First-principles data

WTiO4 (I-4m2), F substituting for O (next to 2 Ti and 1 W), 25% F by r²SCAN-L → mean density of states in a window of roughly ±0.4 eV centred on E_F 0.323 states/eV per atom
Mo₃Nb₂Ta (Amm2, #38), (010) face, 9.6 Å thin film by hybrid DFT (HSE06) → mean density of states in a window of roughly ±0.2 eV centred on E_F 0.744 states/eV per atom
molybdic oxide-II, Zn_Mo, 12.5% Zn-doped by hybrid DFT (HSE06) (remark: doubtful) → calculated maximum gap around the Fermi energy 1.538 eV [lab value: undoped MoO3 (orthorhombic layered, Pnma): band gap 3.0 eV]
CrTiP₈ (C2, #5) by MS0 → magnetic moment per atom 0.2 μ_B/atom
Ga₅N₂P₃ (Imm2, #44), (100) face, 5.4 Å thin film by r²SCAN+D3(BJ) → ionization energy 5.4 eV
PdIn, (001) film, about 10 Å thick, with Sn for the outermost In by HSE12s (remark: doubtful) → mean density of states in a window of roughly ±0.2 eV centred on E_F 0.307 states/eV per atom
AlWO₄ (C2/m, #12), (110) face, 4.8 Å thin film by MACE-MPA-0 (machine-learned potential) (remark: doubtful) → surface energy σ 1.0 J m-2
ZrTa2 (P63/mmc) by MVS → mean density of states in a window of roughly ±0.4 eV centred on E_F 1.582 states/eV per atom
InNi₂Y (P6₃/mmc, #194) by MACE-MPA-0 (machine-learned potential) → K_0 75 GPa
Nb4VIr5 (P4/mmm) by PET-MAD-S 1.6 (machine-learned potential) (remark: without LO-TO splitting) → highest phonon wavenumber at q = 0 (without LO–TO splitting) 310 1/cm
PbSr₅Te₆ (P3̄1m, #162) by SevenNet-l3i5 (machine-learned potential) → mean atomic volume 38 Å^3/atom
Nb₂Ba₄O₉ (P6₃/m, #176), Sn_Nb, 1 out of 4 by DFT (r2SCAN) → cell spin magnetic moment 1 μ_B, largest local magnetic moment (spin contribution) 0.194 μ_B
Hg₈SeTe₇ (P4̄2m, #111), Bi_Te (site 2 of 4), 1 out of 14 by hybrid DFT (HSE06) → substitution energy E_sub 1.4 eV
Ti3VTe8 (R-3m), neutral Ti vacancy, 24-atom cell by PBEsol+DMFT → largest long-lived d-shell local moment in the paramagnetic state 1.958 μ_B, maximum instantaneous local moment of a d shell 2.538 μ_B
SbSeCl (R3̄m, #166), two-dimensional crystal, 2-layer-thick film by r²SCAN+D3(BJ) → m_e* 0.19 m_e
SrNiO₃ (strontium nickelate) (P6₃mc, #186) by DFT (r2SCAN) → reciprocal of the direction-averaged inverse hole effective mass 4.048 m_e
AlPt₈ (I4/mmm, #139) by PET-OMat-S (machine-learned potential) → softest optical mode frequency at q = 0 (negative if unstable) 81.64 1/cm
Ga₂Zn₂Pt₂Mg (R3̄m, #166), V_Ga[0], supercell of 28 atoms by DFT (r2SCAN) → mean density of states in a window of roughly ±0.4 eV centred on E_F 0.298 states/eV per atom
Mg12InSn3 (P4/mmm), neutral Mg vacancy (site 5 of 5), 32-atom cell by DFT (LDA) (remark: doubtful) → mean density of states in a window of roughly ±0.4 eV centred on E_F 0.373 states/eV per atom
Al₃PdCa₃Ge₂ (P6̄2m, #189), (101̄0) face, 12.0 Å thin film by WC → work function Φ 2.4 eV
Sn₂Pd₁₃ (P1̄, #2), (010) face, 11.9 Å thin film by DFT-PBEsol → surface energy σ 1.7 J m-2
Al₁₀MgO₁₆ (R3m, #160), V_O[0] (site 4 of 8), supercell of 27 atoms by GW (G0W0 from HSE06) → calculated maximum gap around the Fermi energy 5.261 eV, calculated HOMO-LUMO gap 5.261 eV
PtRh₂LaB (P2/m, #10), Y_La, 1 out of 6 by DFT-PBEsol → mean density of states in a window of roughly ±0.4 eV centred on E_F 0.221 states/eV per atom
PbBrI (Pnma, #62), (010) face, 11.2 Å thin film by DFT (r2SCAN) → ionization energy 6.8 eV